First-principles data

r2SCAN meta-GGA predicts that wurtzite GaN in P63mc (-2% biaxial strain in the (0001) plane) has a lowest zone-center optical phonon frequency (negative if imaginary) of 139.8 cm-1.

Stillinger-Weber (force field) gives Zn₆SSe₄Te in P3m1 a lowest zone-center optical phonon frequency (negative if imaginary) of 36.39 cm-1.

rigid-ion Morse (force field) gives Ba₂SnTiO₆ in Fm3̄m (under biaxial strain of -1% in the (001) plane) a lowest zone-center optical phonon frequency (negative if imaginary) of 125.6 cm-1.

EAM (force field) predicts that FePtAuNi in Pmmm (remark: not the ground state) has a lowest zone-center optical phonon frequency (negative if imaginary) of 91.93 cm-1.

SevenNet-0 (machine-learned potential) predicts that Ni₃Cd₃AlAs in Pmm2 has a lowest zone-center optical phonon frequency (negative if imaginary) of 38.92 cm-1.

PET-MAD-S 1.6 (machine-learned potential) predicts that Pb2InVO6 in P4/mmm has a lowest zone-center optical phonon frequency (negative if imaginary) of -468.1 cm-1.

Stillinger-Weber (force field) gives wurtzite CdS ((0001)-plane biaxial strain: -2.4%, cell clamped out of plane) a lowest zone-center optical phonon frequency (negative if imaginary) of 98.28 cm-1.

DFT-LDA gives BN in P6̄m2 (+2.25% shear deformation between [11̄00] and [0001]) (remark: doubtful: differences from other cells or methods may come from unequal k-meshes, smearings or other settings) a lowest zone-center optical phonon frequency (negative if imaginary) of 51.69 cm-1.

vdW-DF-cx gives HfWN₂ in P6̄m2 a lowest zone-center optical phonon frequency (negative if imaginary) of 103.1 cm-1.

optB88-vdW gives Ba₃GeS₄ in Pm3̄m a lowest zone-center optical phonon frequency (negative if imaginary) of -200.1 cm-1.

DFT (PBE) gives a 2D sheet of Cd₂SSe a lowest zone-center optical phonon frequency (negative if imaginary) of 55.36 cm-1.

DFT (PBE) predicts that moissanite-6H (SiC) ((0001)-plane biaxial strain: +1.5%, cell clamped out of plane) has a lowest zone-center optical phonon frequency (negative if imaginary) of 140.7 cm-1, an ε∞ (isotropic average) of 7.197, a long-wavelength refractive index n∞ averaged over polarisation directions of 2.683 and an extraordinary minus ordinary refractive index of 0.021. In the lab, unstrained SiC (6-layer polytype, P63mc) shows a size of the birefringence of 0.043 (at 589 nm, Thibault's sodium-light value). In the lab, unstrained SiC (6H, P63mc) shows an electronic permittivity of 6.52. In the lab, unstrained SiC (α, 6H, P63mc) shows a refractive index of 2.67.

DFT (PBE) gives CuMnCl₄ in Cmmm (remark: doubtful: it relaxed to a cell whose proportions differ from the given one's by over 8%) a lowest zone-center optical phonon frequency (negative if imaginary) of 27.77 cm-1.

PET-OMat-S (machine-learned potential) gives MgHgO₂ in P3m1 a lowest zone-center optical phonon frequency (negative if imaginary) of 57.39 cm-1.

DFT (PBE) predicts that zinc blende ZnO (under biaxial strain of -1.5% in the (111) plane) has a lowest zone-center optical phonon frequency (negative if imaginary) of 372.4 cm-1.

DFT (PBEsol) gives Sc₃InAl₂N₆ in P3m1 a lowest zone-center optical phonon frequency (negative if imaginary) of 92.50 cm-1 and an ε∞ (isotropic average) of 9.098.